With BLYP, we obtain for Zr4PdHg [P4/mmm, No. 123] a mean atomic volume of 22 Å3/atom.
With r2SCAN, we obtain for NaZr2BiTe2 [R-3m] (at 4.5 GPa) a mean atomic volume of 26 Å3/atom.
With PET-OMat-S (machine-learned potential), we obtain for Heusler MnCo2Sn ((001) in-plane biaxial strain of -3%) a mean atomic volume of 13 Å3/atom. Measurements on unstrained MnCo2Sn (Fm-3m) find a volume of 13.57 Å³/atom (diffraction).
Calculations on MoZnInF6 [P312, No. 149] with HSE06 yield a mean atomic volume of 18 Å3/atom.
Calculations on Ge5Si3 [Cm, No. 8] ((010) in-plane biaxial strain of +2%) with HSE06 yield a mean atomic volume of 22 Å3/atom.
With CHGNet 0.3.0 (machine-learned potential), we obtain for Si3C [Imm2, No. 44] a mean atomic volume of 15 Å3/atom.
Calculations on SrPdAu4 [P-6m2] with HISS+SOC yield a mean atomic volume of 21 Å3/atom.
With HISS, we obtain for Ba2Ga3Si [P6/mmm, No. 191] a mean atomic volume of 28 Å3/atom.
With PET-MAD-S 1.6 (machine-learned potential), we obtain for Cd3ZnTe4 [P-4m2, No. 115] a mean atomic volume of 33 Å3/atom.
With r²SCAN+rVV10+SOC, we obtain for Ga4SnSb2Te [I-42m, No. 121] (at 8 gigapascals) a mean atomic volume of 26 Å3/atom.
With SOGGA, we obtain for TiZrZn2 [Fm-3m, No. 225] a mean atomic volume of 16 Å3/atom.
With SevenNet-0 (machine-learned potential), we obtain for BeCd2Te3 [Cc, No. 9] a mean atomic volume of 31 Å3/atom.
Calculations on BaSrCaF6 [Imm2] with SevenNet-0 (machine-learned potential) yield a mean atomic volume of 17 Å3/atom.
With rev-vdW-DF2, we obtain for InSbO2 [P63/mmc] a mean atomic volume of 16 Å3/atom.
Calculations on HgGa4Bi4Se [R3m, No. 160] with PET-MAD-S 1.6 (machine-learned potential) yield a mean atomic volume of 32 Å3/atom.
With LDA, we obtain for Ga2AlP2N [Cm, No. 8] a mean atomic volume of 17 Å3/atom.
With vdW-DF2, we obtain for AlGaO2 [Cc, No. 9] a mean atomic volume of 16 Å3/atom.
Calculations on RbNa2P [Fm-3m, No. 225] with vdW-DF3-opt1 yield a mean atomic volume of 24 Å3/atom.
Calculations on Ca4NAsTe [Cmcm] with PBEsol yield a mean atomic volume of 24 Å3/atom.
Calculations on La2N [P-3m1, No. 164] with r2SCAN yield a mean atomic volume of 27 Å3/atom.
Calculations on trigonal silver fulminate (AgNCO) [R-3, No. 148] (at 12 gigapascals) with r²SCAN+D3(BJ)-ATM yield a mean atomic volume of 12 Å3/atom. Experiment gives AgNCO (R-3) at ambient pressure a volume of 16.27 Å³/atom (diffraction).
Calculations on Ti2Ta [Cmcm, No. 63] with r2SCAN yield a mean atomic volume of 18 Å3/atom.
With PBEsol, we obtain for Na2BaSrBi2 [P-4m2, No. 115] a mean atomic volume of 40 Å3/atom.
Calculations on Ag2CdTiS2Se2 [Fmm2, No. 42] with HSE06 yield a mean atomic volume of 25 Å3/atom.
Calculations on tungsten dichloride dioxide (WO2Cl2) [Pmc21, No. 26] with LDA yield a mean atomic volume of 22 Å3/atom.
With HISS, we obtain for Sr5CaMg2Ag4 [I4/mmm] a mean atomic volume of 33 Å3/atom.
Calculations on TaNbCo2Si2 [P-4m2] (+1.5% biaxial strain in the (001) plane) with WC yield a mean atomic volume of 15 Å3/atom.
Calculations on Ba2CoAgC [P4/mmm, No. 123] (at 6 gigapascals) with HSE06 yield a mean atomic volume of 23 Å3/atom.
Calculations on Cs4BeP2 [R-3m, No. 166] with LDA yield a mean atomic volume of 37 Å3/atom.
With r2SCAN, we obtain for V6CuNi [Pm-3, No. 200] a mean atomic volume of 13 Å3/atom.
With BLYP, we obtain for Au2AgZn [P4/mmm, No. 123] (at 12 gigapascals) (remark: doubtful: it relaxed to a cell whose proportions differ from the given one's by over 8%) a mean atomic volume of 17 Å3/atom.
Calculations on Ca2HgCuP2 [P-6m2, No. 187] with r²SCAN+SOC yield a mean atomic volume of 21 Å3/atom.